Calculated properties

Experiment gives unstrained Ti2MgO4 (spinel, Fd-3m) a density of 4.05 g/cm³ (pycnometry).
Task: estimate the r²SCAN result for cubic Ti₂MgO₄ in No. 227 (+2% strain applied along the [001] axis).
Answer: density 4.026 g/cm³, mean distance to the nearest neighbour 1.983 Å, shortest distance from O to its first shell of neighbours 1.958 Å, longest distance from O to its first shell of neighbours 2.057 Å and mean transverse strain -0.744 %

Task: estimate the r²SCAN result for monoclinic Al₃VNb₂ in No. 12.
Answer: density 5.552 g/cm³, mean distance to the nearest neighbour 2.728 Å, lattice constant a 9.268 Å, lattice constant b 3.771 Å, lattice constant c 5.792 Å and β of the conventional cell 110.2 °

Q: What does r²SCAN+D3(BJ) give for monoclinic ordered SnS₁.₅Te₀.₅ in No. 12?
A: The density is 4.818 g/cm³, the mean distance to the nearest neighbour is 2.607 Å, the lattice constant b is 3.794 Å, the lattice constant c is 12.94 Å, the β of the conventional cell is 126.3 ° and the mean distance from Te to its 3 nearest neighbours is 2.880 Å.

As measured, MnSr2O2Cl2 (I4/mmm) has a = 4.097, c = 14.994 Å (295 K, synchrotron powder XRD).
Q: What does r²SCAN give for tetragonal MnSr₂O₂Cl₂ in No. 139?
A: The density is 4.238 g/cm³, the mean distance to the nearest neighbour is 2.433 Å, the lattice constant a is 4.153 Å, the lattice constant c is 15.13 Å and the mean distance from the Mn site to its 4 nearest neighbours is 2.076 Å.